PET-MAD-S 1.6 (machine-learned potential) predicts that lithium niobate-type MgTiO₃ has a mean atomic volume of 10.2 Å^3/atom. In the lab, MgTiO3 (R-3) shows a volume of 10.25 Å³/atom (diffraction).
DFT-PBEsol gives AgCa₂GaTe₄ (space group No. 121) a mh* (harmonic average over directions) of 1.539 m0.